Calculated properties

With PET-OMAD-S (machine-learned potential), we obtain for Cu4 Nb1 Ru2 Ta1 (space group Pmm2) (uniaxial strain ∥ [001]: -1%) a volume of 13.4 Å³/atom.
Calculations on C2 In12 N1 P3 (space group P1) ((001) plane strained biaxially by +1.2%) with MACE-MPA-0 (machine-learned potential) yield a volume of 21.8 Å³/atom.
Calculations on Hg1 S2 Zn1 (space group P63mc) with PBEsol yield a volume of 22.2 Å³/atom.
With r2SCAN, we obtain for Ga2 O6 Sr3 (space group R-3c) a volume of 15.6 Å³/atom.
Calculations on S1 Se1 Sn4 Te2 (space group Cmmm) with N12 yield a volume of 28.7 Å³/atom.
With OFR2, we obtain for BaSrCaFeO6 (space group F-43m) a volume of 13.3 Å³/atom.
With CAM-B3LYP, we obtain for Mg6 O8 Ti1 (space group Fm-3m) (uniaxial strain ∥ [001]: -1%) a volume of 9.9 Å³/atom.
Measurements on unstrained C9H9ClN2O2 (P-1) find a volume of 10.20 Å³/atom (298 K, diffraction). With r2SCAN+D3(BJ), we obtain for C9H9ClN2O2 (space group P-1) (+0.8% biaxial strain in the (001) plane) a volume of 9.7 Å³/atom.
Calculations on InAl5PSb5 (space group P3m1) with r2SCAN-L yield a volume of 28.6 Å³/atom.
With r2SCAN+rVV10, we obtain for NbV4Co (space group F-43m) a volume of 13.9 Å³/atom.
With PET-OMat-S (machine-learned potential), we obtain for LaRuCrSi2 (space group I-4m2) a volume of 17.9 Å³/atom.
With PBEsol, we obtain for Ba1 Cu1 F1 Se1 (space group P4/nmm) a volume of 19.6 Å³/atom.
Calculations on Al2 Mg2 Se5 (space group P-3m1) (P = 2 GPa) with rev-vdW-DF2 yield a volume of 22.4 Å³/atom.
Calculations on Cu3 S3 Ta1 Te1 (space group R3m) with r2SCAN yield a volume of 22.1 Å³/atom.
With PBEsol, we obtain for YSn3 (space group I4/mmm) a volume of 25.8 Å³/atom.
With PET-MAD-S 1.6 (machine-learned potential), we obtain for Ag2 Ir1 Sc4 Zn1 (space group R-3m) a volume of 18.7 Å³/atom.
With r2SCAN, we obtain for Nb2 Os3 Sn2 (space group R3m) a volume of 17.8 Å³/atom.
Calculations on MnFe6 (space group C2/m) (+1% uniaxial strain along [010]) with MEAM (force field) (remark: not the ground state) yield a volume of 11.9 Å³/atom.
Calculations on Cl6 Ge1 Mn2 (space group C2/m) with rVV10 yield a volume of 23.9 Å³/atom.
When C18H16N4O2 (P-1) at ambient pressure is measured, the volume is 9.43 Å³/atom (293 K, diffraction). Calculations on C18H16N4O2 (space group P-1) (P = 4 GPa) with r2SCAN+D3(BJ) yield a volume of 7.5 Å³/atom.
Calculations on CdZnS2 (space group P-4m2) (+0.8% biaxial strain in the (110) plane) with Stillinger-Weber (force field) yield a volume of 22.3 Å³/atom.
Calculations on Nb2 S6 W1 (space group P-6m2) (P = 1.5 GPa) with GFN1-xTB (tight binding) (remark: doubtful: it relaxed to a cell whose proportions differ from the given one's by over 8%) yield a volume of 16.3 Å³/atom.
Calculations on Bi1 In1 O2 (space group C2/c) with PBEsol yield a volume of 16.5 Å³/atom.
Experiment gives In3 S4 (Fd-3m) a volume of 22.02 Å³/atom (diffraction). Calculations on In3 S4 (space group P-43m) with HSE12s yield a volume of 28.1 Å³/atom.
When C20H16Br2 (P-1) at ambient pressure is measured, the volume is 10.60 Å³/atom (133 K, diffraction). Calculations on C20H16Br2 (space group P-1) (P = 6 GPa) with r2SCAN+D3(BJ) yield a volume of 8.1 Å³/atom.
With PBEsol, we obtain for BaTeBr (space group Immm) a volume of 38.0 Å³/atom.
Calculations on Ag4 Co1 Ni3 (space group Pm) with EAM (force field) yield a volume of 14.5 Å³/atom.
Calculations on LiNaPb2Cl6 (space group R3) with SevenNet-l3i5 (machine-learned potential) yield a volume of 28.0 Å³/atom.
Calculations on Rh2Pd3 (space group R-3m) with PBEsol yield a volume of 14.1 Å³/atom.
Calculations on Al1 As1 In1 Sb1 (space group P3m1) with SCAN yield a volume of 28.7 Å³/atom.
Calculations on Cu1 Hf1 Ti1 (space group P4/nmm) with PET-OMat-S (machine-learned potential) yield a volume of 17.0 Å³/atom.
Calculations on Co3 Pt1 Si4 Zr2 (space group P-4m2) with vdW-DF2 yield a volume of 15.0 Å³/atom.